Simulation summary

LaPd3Ge in Imma by SOGGA -> average volume per atom 19.1 Å^3/atom
LaCoSb2 in P4/nmm by HSE06 -> total magnetic moment per atom 0.49 μB/atom
(100) Hf2Ta3Si4 surface in P21/c, film thickness 12.8 Å by HSE06 -> vacuum work function 4.72 eV
(11-20) Hf2GaN surface in R-3m, film thickness 9.5 Å by r2SCAN -> surface energy γ 1.98 J m-2
Ba3Hg10In in C2/m, Au atom occupying a Hg lattice site (AuHg) (10-fold site), 1 of 20 replaced by r2SCAN+SOC (remark: doubtful: it includes the strain energy of another functional's geometry) -> substitutional energy -0.05 eV
TiTaNi2Al2Si2 in Pmm2 by optB86b-vdW -> average volume per atom 13.8 Å^3/atom
Zr3AlN, (110)-oriented film, t ≈ 10 Å, outermost Al atoms replaced with Ga by HSE06 -> near-Fermi-level density of states (DOS, window half-width ≈ 0.2 eV) 0.553 states/eV per atom
ZrRuNiIn in F-43m, Sc substituting for Zr, 1 in 8 by HSE06 -> substitutional energy -0.23 eV
CrPt3 in P63/mmc, (0001) surface, 4.5 Å film by HSE06 (remark: doubtful: the cells may be in different spin or electronic states, so their differences needn't come from the stated change) -> vacuum work function 5.14 eV
(100) La3Zn2Sn2 surface in Immm, film thickness 8.9 Å by HSE06 -> vacuum work function 3.23 eV
MgZrNb2O8 in C2, neutral Mg-on-Nb antisite defect (MgNb) (site 2 of 2), simulation box of 24 atoms by r2SCAN -> mean radial displacement of the defect's first coordination shell (positive outward) 0.171 Å, maximum host-atom displacement 0.276 Å
CaYPt2 in P4/mmm by HISS+SOC -> calculated band gap 0.00 eV
HfNi2Si2 in I4/mmm, As atom occupying a Si lattice site (AsSi), 1 of 18 replaced by r2SCAN -> cell length a 3.733 Å, cell parameter along the c axis 9.618 Å, average bond length at the dopant site (5 nearest neighbors) 2.313 Å, ΔV/V (per-atom volumes) 0.441 %
Pd14ZnAs in Amm2, neutral Pd vacancy (site 5 of 7), 32-atom cell by HSE06 -> near-Fermi-level density of states (DOS, window half-width ≈ 0.4 eV) 0.681 states/eV per atom
Ti3CrRu4 in P4/mmm by r2SCAN -> total magnetic moment per atom 0.28 μB/atom
TiMoS2Se2 in P3m1, Br atom occupying a S lattice site (BrS) (next to 3 Ti), 1 of 8 replaced by r2SCAN+D3(BJ) -> near-Fermi-level density of states (DOS, window half-width ≈ 0.4 eV) 0.315 states/eV per atom
PdAs2O6 in P-31m, (11-20) surface, 9.8 Å film by PET-OMat-S (machine-learned potential) -> surface energy γ 0.83 J m-2
H4MnO2Cl2 in C2/m, neutral interstitial Cu (Cu_i), simulation box of 36 atoms by r2SCAN (remark: not the ground state) -> maximum host-atom displacement 1.072 Å
HfZrCuSi4 in Cmcm, (001) surface, 7.3 Å film by HSE06 -> near-Fermi-level density of states (DOS, window half-width ≈ 0.2 eV) 0.297 states/eV per atom
Si8C5Ge3 in Cm, As atom occupying a Ge lattice site (AsGe) (site 1 of 3), 1 of 6 replaced by BEEF-vdW (remark: doubtful: it includes the strain energy of another functional's geometry) -> substitutional energy 0.09 eV
MnIrPt2 in P4/mmm, neutral Mn-on-Ir antisite, 32-atom cell by r2SCAN (remark: doubtful: the run may have ended in a false, metastable or unconverged electronic or spin state) -> net magnetic moment of the simulation cell (spin only) 4.431 μB
Na3Ce2C4O12F in P63/mmc by HISS -> maximum local spin moment 0.944 μB
Pd2NiF8 in C2/m by LDA+SOC (remark: not the ground state) -> calculated band gap 0.00 eV
K2S2O5 in P21/m by r2SCAN -> cell length a 6.989 Å, lattice constant b 6.156 Å, cell parameter along the c axis 7.519 Å [experimental value: a = 6.921, b = 6.16, c = 7.537 Å (single crystal, 298 K, single-crystal X-ray diffraction, on the paper's own axes)]
MgBiO3 in R3, Sc atom occupying a Mg lattice site (ScMg) (site 2 of 2), 1 of 8 replaced by LDA (remark: doubtful: it includes the strain energy of another functional's geometry) -> substitutional energy -2.64 eV
YMn2PN in Cmcm, Lu atom occupying an Y lattice site (LuY), 1 of 6 replaced by HISS -> net magnetic moment of the simulation cell (spin only) 37.46 μB, maximum local spin moment 2.859 μB
(010) Nb3Mo2Ru surface in Cmmm, film thickness 6.7 Å by HSE06 -> calculated band gap 0.00 eV
(11-20) CsLaTe2 surface in R3m, film thickness 11.7 Å by HSE06 -> ⟨dNN⟩ 3.288 Å, slab thickness between the outermost nuclei 10.32 Å, minimum nearest-neighbour distance 3.069 Å
Sr2OBr2 in Ibam, N atom occupying an O lattice site (NO), 1 of 6 replaced by DD-r2SCANH (remark: doubtful) -> calculated maximum gap around the Fermi energy 4.008 eV
La3FeAl3Si2 in P-62m, (10-10) surface, 12.2 Å film by LDA -> calculated band gap 0.00 eV
Mg3Sc2Ru in P4/mmm, Li atom occupying a Mg lattice site (LiMg) (next to 12 Mg), 1 of 27 replaced by PET-OMat-S (machine-learned potential) -> substitutional energy -0.09 eV
Ca2RhIr3Sn4 in P-4m2, neutral Ir vacancy (4-fold site), 30-atom cell, from the pure elements by HSE06 (remark: doubtful: it includes the strain energy of another functional's geometry) -> ΔEf 0.92 eV